Computed values

r2SCAN run on Li1 N1 Pd2 Zr3 [P4/mmm] finished: volume = 16.0 Å³/atom
r2SCAN, with faces that a learned potential relaxed and DFT didn't run on Bi1 K1 O2 [C2/c] finished: formation energy of a 5 nm particle, from slabs that a learned potential relaxed and DFT didn't = -1.432 eV per atom
r2SCAN+D4 run on orthorhombic GeS [Pnma] finished: shear modulus = 23 GPa, Young's modulus = 54 GPa
HSE06 run on Li2BiTaO6 [P2/c] finished: calculated least direct gap = 3.18 eV, calculated band gap with spin-orbit coupling = 3.22 eV
r2SCAN+rVV10 run on K2 Te2 Zn1 [P42/mcm] finished: shear modulus = 9.6 GPa, Young's modulus = 24.9 GPa
r2SCAN run on Li1 Os5 Ta4 [C2/m], (31-2) face finished: work function = 4.81 eV
derived from the study of a defect (r2SCAN, against HSE06's band edges), and from the study of self-trapping (r2SCAN, with the carrier's self-interaction removed) run on Ba2 O5 W1 [Pnma] finished: cost of replacing a hole by a proton = -1.19 eV
r2SCAN+rVV10 run on Ge1 O6 Sn2 [P21/c], (10-4) face finished: surface energy = 1.59 J/m2
r2SCAN+rVV10 run on N2 Ti1 Zn1 [Pmc21] finished: net magnetic moment = 0.00 μB/atom
r2SCAN run on B20 CoSi finished: bulk modulus = 246 GPa; vs lab value: bulk modulus 207 GPa
HSE06 run on Ca1 Cd1 O2 [I41/amd] finished: volume = 13.3 Å³/atom
HSE06, as a correction to r2SCAN+rVV10 run on Cu1 Li1 S3 Si1 [Cc], (010) face, against: water (remark: a learned potential puts a cut that couldn't be used 0.08 J/m² lower) finished: ionisation energy by HSE06 = 6.18 eV, electron affinity by HSE06 = 3.17 eV
r2SCAN run on Co4 Mg1 Sc3 Si4 [Pm] finished: calculated band gap = 0.00 eV
r2SCAN run on Ga3 Ta1 [P6/mmm] finished: formation energy = -0.10 eV/atom
r2SCAN run on O8 Sn3 Zr1 [Cmmm] finished: volume = 12.3 Å³/atom
HSE06 run on TlCa4Ti2Ta3O16 [P21/c] finished: calculated band gap = 3.07 eV
r2SCAN run on Ta27Fe24Si [R-3m] finished: formation energy = -0.12 eV/atom
r2SCAN+rVV10 run on Al5 Ge1 Na1 [P4/nmm] finished: density = 3.05 g/cm³, energy above competing phases = 43 meV/atom, cohesive energy = 3.48 eV/atom, states at Fermi level = 0.29 per eV per atom
r2SCAN run on Sc2Zr10Ga4C7I [R-3m] finished: shear modulus = 95 GPa, Young's modulus = 230 GPa
the study of a defect (r2SCAN, against HSE06's band edges, with one trapped carrier's self-interaction removed) run on orthorhombic LaGaO3, point defect Na(i) finished: defect's formation energy in mid-gap, under the growth that favours it = 3.89 eV, mid-gap cost of interstitial Na from its element = 2.99 eV
r2SCAN run on As1 Fe1 P1 [P212121] finished: net magnetic moment = 0.00 μB/atom
r2SCAN+rVV10 run on F8 Na1 O4 Rb4 V1 W1 [Cm], (100) face finished: surface energy = 0.28 J/m2
r2SCAN run on La2 O3 [P63mc] finished: density = 6.58 g/cm³, energy above competing phases = 35 meV/atom, cohesive energy = 6.92 eV/atom; vs lab value: La2 O3 (P-3m1): cohesive energy 7.0141 eV per atom (0 K); La2 O3 (hexagonal, P-3m1): density 6.51 g/cm³ (X-ray)
HSE06 run on ordered Ge0.5Si0.5O2 [C2/c] finished: calculated least direct gap = 6.36 eV, density = 3.68 g/cm³, energy above competing phases = 45 meV/atom